Dy₄MnS₇ [Cm] was studied in DFT (PBE), where its cell volume per atom equals 22.0 Å3/atom.

Within rev-vdW-DF2, MoReSe4 [P-6m2] is found to have a mass density of 8.166 g/cc, an average nearest-neighbour interatomic distance of 2.537 Å, an a-axis length of 3.305 Å, a c-axis length of 12.85 Å and an average Se-site bond length (3 nearest neighbors) of 2.537 Å.

C₂CrMoW [R3m] was studied in DFT (r2SCAN), where its D(E) averaged from about 0.2 eV below to about 0.2 eV above E_F equals 0.591 states/eV per atom.

When Ag (Fm-3m) at ambient pressure is measured, the volume is 16.87 Å³/atom (diffraction). Ag [R-3m] (at 2 GPa) was studied in MACE-MPA-0 (machine-learned potential), where its cell volume per atom equals 17.6 Å3/atom.

Within DFT (LDA), Ru5Ir [P-6m2] is found to have a cell volume per atom of 13.3 Å3/atom.

When ZnTe (P63mc) is measured, the volume is 27.59 Å³/atom (diffraction). wurtzite zinc telluride [P6₃mc] was studied in PET-OMAD-S (machine-learned potential), where its cell volume per atom equals 28.0 Å3/atom.

In experiments on TiO2 (P42/mnm), the volume is 10.41 Å³/atom (diffraction). TiO2 [P3121] was studied in MACE-MPA-0+D3(BJ) (machine-learned potential), where its cell volume per atom equals 18.7 Å3/atom.

Measurements on InP (F-43m) find a band gap of 1.29 eV (zincblende, 300 K). zinc-blende indium phosphide [F4̄3m] was studied in PBE0@PBE, where its theoretical energy band gap equals 1.90 eV.

InScO3 [R3c] was studied in DFT (PBE), where its mass density equals 5.463 g/cc, its average nearest-neighbour interatomic distance equals 2.095 Å, its a-axis length equals 5.467 Å, its c-axis length equals 14.64 Å and its average In-site bond length (6 nearest neighbors) equals 2.226 Å.

C₂SiTi [R3m] ((0001) plane strained biaxially by -2%) was studied in WC, where its hole effective mass (harmonic mean over directions) equals 1.373 m_0.

Within DFT (PBEsol), HfSi₄TiZr₂ [Pmm2] is found to have a mass density of 6.428 g/cc, an average nearest-neighbour interatomic distance of 2.652 Å, an a-axis length of 3.757 Å, a unit-cell parameter b of 7.517 Å, a c-axis length of 4.767 Å and an average Hf-site bond length (10 nearest neighbors) of 2.831 Å.

Measurements on K (Im-3m) find a shear modulus of 1.3 GPa (bcc), a Young's modulus of 3.4 GPa, a C11 of 3.69 GPa (single crystal, 298 K) and a C12 of 3.15 GPa (bcc, single crystal, 295 K). body-centered cubic potassium was studied in DFT (PBEsol), where its D(E) averaged from about 0.2 eV below to about 0.2 eV above E_F equals 0.747 states/eV per atom, its ⟨v_F⟩ equals 8.191 10⁵ m/s, its G_Hill equals 1.29 GPa, its modulus of elasticity (Hill average) equals 3.47 GPa, its C11 equals 4.16 GPa and its C12 equals 3.45 GPa.

Ga₂Hg₃Pt₃ [Pm] was studied in PET-OMat-S (machine-learned potential) (remark: without LO-TO splitting), where its highest optical phonon frequency at Γ equals 229 cm^-1.

Within DFT (PBE), Al₂CoNi [P4/mmm] (under biaxial strain of -3.6% in the (110) plane, other dimensions fixed) is found to have an average nearest-neighbour interatomic distance of 2.432 Å, a minimum distance from Co to its nearest neighbors of 2.432 Å and a longest Co–neighbour distance in the first coordination sphere of 2.432 Å.

Bi₂LaO₆Ru [R3] was studied in SCAN, where its net spin moment equals 0.10 Bohr magnetons per atom.

In experiments on unstrained GeMgMn (P4/nmm), the ordered moment is 2.9 μB (powder, for Mn, 2 K, neutron diffraction). GeMgMn [P4/nmm] ([001] axis strained uniaxially by -1.5%) was studied in WC, where its D(E) averaged from about 0.2 eV below to about 0.2 eV above E_F equals 0.578 states/eV per atom, its spin polarisation in the vicinity of the Fermi level equals -24.31 % and its largest on-site spin moment equals 2.075 Bohr magnetons.